Computed values

monoclinic Ga2Se3 by r2SCAN0 → volume per atom 24.9 Å³/atom; vs experiment: volume = 24.56 Å³/atom (diffraction)
wurtzite BeO by r2SCANh → computed band gap 9.56 eV; vs experiment: band gap = 10.6 eV
EuIr2Si2 (I4/mmm) by HSEsol → volume per atom 16.8 Å³/atom; vs experiment: volume = 16.78 Å³/atom (diffraction)
monoclinic Ga4SnS7 (Pc) by BEEF-vdW → volume per atom 24.7 Å³/atom; vs experiment: volume = 22.91 Å³/atom (293 K, diffraction)
CsCl-type ScAg by revPBE → volume per atom 20.8 Å³/atom; vs experiment: volume = 19.86 Å³/atom (diffraction)
Sr2Si5N8 (Pmn21), on the r2SCAN structure by G0W0 from r2SCAN → computed min. direct gap 5.13 eV; vs experiment: optical gap = 4.4 eV (approximate, reflection spectrum)
monoclinic OsO4 (C2/c) by DFT-HSE06 → computed min. direct gap 5.19 eV
tetragonal WOCl4 (I4) by DFT-r2SCAN → volume per atom 25.2 Å³/atom; vs experiment: volume = 23.94 Å³/atom (diffraction)
vulcanite CuTe by r2SCAN+rVV10 → lattice parameter along the a axis 3.239 Å, length of lattice vector b 3.970 Å, unit cell dimension c 7.064 Å; vs experiment: a = 3.154, b = 4.093, c = 6.962 Å (vulcanite, orthorhombic Pmmn, on the paper's own axes)
beryllonite (NaBePO4) by DFT-PBE → lattice parameter along the a axis 8.237 Å, length of lattice vector b 7.909 Å, unit cell dimension c 16.549 Å, β 119.76 deg
tetragonal MgTa2O6 (P4_2/mnm) by BLYP → static dielectric constant ε_0 37.6; vs experiment: static permittivity = 30.5 (powder, microwave dielectric measurement)
tetragonal SnF4 (I4/mmm) by revPBE (remark: it relaxed far from the starting structure) → lattice parameter along the a axis 4.200 Å, unit cell dimension c 11.905 Å; vs experiment: a = 4.05, c = 7.93 Å (diffraction)
trigonal BaCu2GeS4 (P3_121) by r2SCAN+D3 → ΔE_f -0.97 eV/atom
trigonal CaZn2P2 (P-3m1) by revPBE → lattice parameter along the a axis 4.075 Å, unit cell dimension c 6.904 Å; vs experiment: a = 4.038, c = 6.836 Å (CaAl2Si2 type, X-ray diffraction)
hexagonal Zn2Mo3O8 (P6_3mc) by PBE+U → lattice parameter along the a axis 5.830 Å, unit cell dimension c 10.034 Å; vs experiment: a = 5.775, c = 9.915 Å (hexagonal)
enargite-type Cu3PS4 by RPBE → ΔE_f -0.21 eV/atom